Simulation summary

- CsNaSeF6 [P312], -2% biaxial strain in the (0001) plane: r²SCAN V/N 20 Å^3/atom
- Zn4MgS4Se [R3m]: r²SCAN V/N 21 Å^3/atom
- IrNiIn4 [P4/mmm]: HSE06 V/N 21 Å^3/atom
- sodium lithium rhodium hydride (Na2LiRhH6) [P-3m1]: PET-OMat-S (machine-learned potential) V/N 12 Å^3/atom
- Ta4BN [I-4m2]: r²SCAN V/N 14 Å^3/atom
- ordered CdS0.5Te0.5 [Pmn21], pressure: 0.5 GPa: HSE06 V/N 30 Å^3/atom
- yttrium scandium aluminum nitride (YScAl2N4) [P2/m], biaxially strained by +2.4% in the (001) plane: mBEEF V/N 11 Å^3/atom
- Na2ThP2 [P-3m1], +4.5% uniaxial strain along [0001]: r2SCAN+SOC V/N 25 Å^3/atom
- Sb3Ga2PAs4 [Imm2]: PBEsol V/N 27 Å^3/atom
- Cd3Hg2S5 [R3m], -2% uniaxial strain along [0001]: HSE06 V/N 25 Å^3/atom
- gallium silicide (Ga5Si) [P-62m]: r²SCAN V/N 17 Å^3/atom
- zinc-blende Si0.5Ge0.5 [F-43m], +0.75% uniaxial strain parallel to [110]: SevenNet-l3i5 (machine-learned potential) V/N 22 Å^3/atom
- N [C2221], pressure: 1 GPa: vdW-DF3-opt1 V/N 17 Å^3/atom
- Cs4H2ClBr [P2/m], at 6 GPa: PBEsol (remark: doubtful: it relaxed to a cell whose proportions differ from the given one's by over 8%) V/N 27 Å^3/atom
- cadmium zinc sulfide (Cd2ZnS3) [Cmc21]: Stillinger-Weber (force field) V/N 23 Å^3/atom
- CsAuF6 [R-3m], +0.5% biaxial strain in the (0001) plane: r²SCAN V/N 19 Å^3/atom
- sodium rubidium tantalum sulfide (NaRbTa2S4) [P-3m1]: PBEsol V/N 19 Å^3/atom
- NaCl-type GaTe: HISS+SOC V/N 25 Å^3/atom [experiment: GaTe (C2/m): volume 29.94 Å³/atom (diffraction)]
- SnCu2SiS4 [I-42m]: HISS V/N 20 Å^3/atom
- sodium telluride (NaTe) [P63/mmc]: r²SCAN V/N 32 Å^3/atom
- chromium cadmium aluminum fluoride (CrCdAlF6) [P312]: r²SCAN V/N 16 Å^3/atom
- intermetallic LaPdGaZn [R3m]: optB88-vdW V/N 21 Å^3/atom
- Al2S2Te [I41md]: LDA V/N 24 Å^3/atom
- Ga2GeTe [I-42d]: PBEsol V/N 26 Å^3/atom